When unstrained PbZrO3 (Amm2) is measured, the volume is 14.36 Å³/atom (diffraction). We ran PBEsol on PbZrO3 (space group Amm2) (+1.5% biaxial strain in the (100) plane) and found that its V/N is 15 A^3/atom.

Measurements on Al (Fm-3m) find a volume of 16.41 Å³/atom (diffraction). We ran PET-OMAD-S (machine-learned potential) on hcp Al and found that its V/N is 16 A^3/atom.

When AgLi₂F₃ (space group Immm) (P = 4.5 GPa) is calculated with PET-OMAD-S+D3(BJ) (machine-learned potential), the V/N is 10 A^3/atom.

When CuAgCl2 (space group P4/mmm) is calculated with PBEsol, the V/N is 18 A^3/atom.

We ran PBEsol on CdHfAs₂O₈ (space group I4̄m2) (ε_biax = -0.8% in the (001) plane) and found that its V/N is 12 A^3/atom.

When SnGeSe₂ (space group P4/mmm) is calculated with PET-OMAD-S (machine-learned potential), the V/N is 24 A^3/atom.

We ran MACE-MPA-0 (machine-learned potential) on AgRuOS (space group R3m) and found that its V/N is 14 A^3/atom.

Experimentally, Ag2V4O11 (C2/m) has a volume of 12.13 Å³/atom (diffraction). We ran SevenNet-0+D3(BJ) (machine-learned potential) on epsilon-Ag2V4O11 (space group C2/m) and found that its V/N is 12 A^3/atom.

When Zr₂TiN₃ (space group P2₁/m) (ε_biax = -2% in the (010) plane) is calculated with PBEsol, the V/N is 11 A^3/atom.

In the lab, TiO2 (P42/mnm) shows a volume of 10.38 Å³/atom (diffraction). When TiO₂ (space group P4₂/nmc) is calculated with PBE, the V/N is 10 A^3/atom.

We ran PBEsol on CoPtSi₄ (space group P4/mmm) and found that its V/N is 14 A^3/atom.

When TiTaSiGe (space group Pmmn) (ε_biax = +1.2% in the (100) plane) is calculated with PBE, the V/N is 16 A^3/atom.

When NbWGeSi₃ (space group Cm) (P = 4 GPa) is calculated with MACE-MPA-0 (machine-learned potential), the V/N is 14 A^3/atom.

We ran PBEsol on BaSrCd₄Si₄ (space group Cm) (ε_biax = +1% in the (001) plane) and found that its V/N is 23 A^3/atom.

As measured, unstrained AlAsO4 (P3121) has a volume of 13.61 Å³/atom (173 K, diffraction). We ran PBE on AlAsO4 (space group I-4) (+1.6% biaxial strain in the (001) plane) and found that its V/N is 17 A^3/atom.

When CuAu-ordered GaAlN₂ (space group P4̄m2) is calculated with WC, the V/N is 11 A^3/atom.

As measured, InP (F-43m) has a volume of 25.27 Å³/atom (diffraction). When zincblende InP is calculated with LDA, the V/N is 25 A^3/atom.

As measured, MgTe (P63mc) has a volume of 32.42 Å³/atom (diffraction). We ran r2SCAN on MgTe (space group F4̄3m) and found that its V/N is 34 A^3/atom.

When FeCo₃PtNi₃ (space group Pmm2) (under uniaxial strain of -1.2% in the [010] direction) is calculated with MACE-MPA-0 (machine-learned potential), the V/N is 12 A^3/atom.

Experiment gives unstrained ZrO2 (Pca21) a volume of 11.28 Å³/atom (diffraction). When polar orthorhombic ZrO₂ (ε_biax = -2.4% in the (100) plane) is calculated with rigid-ion Morse (force field), the V/N is 11 A^3/atom.

When TiAlN₂ (space group P4̄m2) is calculated with SevenNet-l3i5 (machine-learned potential), the V/N is 12 A^3/atom.

When Sr₃Ni₂O₅ (space group Immm) (ε_biax = +2.4% in the (100) plane) is calculated with vdW-DF2 (remark: doubtful), the V/N is 15 A^3/atom.

As measured, unstrained SiO2 (P63/mmc) has a volume of 15.23 Å³/atom (diffraction). When β-tridymite SiO₂ (ε_biax = -1.6% in the (101̄0) plane) is calculated with BKS (force field), the V/N is 17 A^3/atom.

Experiment gives Fe (Fm-3m) a volume of 11.58 Å³/atom (diffraction). We ran PBE on fcc Fe (space group Fm-3m) (remark: not the ground state) and found that its V/N is 11 A^3/atom.